DFT results

compound, space group, expt., functional, result
MgCu2-type ZrFe2, -, -, DFT (r2SCAN), cohesive energy 5.21 eV per atom
L10 NbIr, -, Young's modulus 268 GPa (L1_0), revTPSS, isotropic shear modulus 120 GPa; aggregate Young's modulus 314 GPa; Poisson's ratio (polycrystalline average) 0.315; elastic stiffness coefficient c11 480 GPa; elastic stiffness coefficient c12 142 GPa; elastic stiffness coefficient c13 210 GPa
barium manganese antimonide (BaMn2Sb2), "I4/mmm, #139", -, BEEF-vdW, mean atomic volume 28 Å3/atom
Heusler Pd2HfAl, "Fm-3m, #225", -, hybrid DFT (HSE06), mean atomic volume 16 Å3/atom
half-Heusler HfPdSn, "F-43m, #216", -, PBE+D3, heat of formation -0.7 eV per atom
FeSi-type MnSi, -, "ordered moment 0.4 μB (cubic B20, for Mn, 0 K)", PBE0, spin contribution to the Mn magnetic moment 3.38 Bohr magnetons
cubic Laves phase NbCo2, -, formation enthalpy -13.7 kcal/mol (298 K), LAK, heat of formation -0.1 eV per atom
Cs2CdGe3S8, "P2_12_12_1, #19", -, r²SCANh, heat of formation -0.9 eV per atom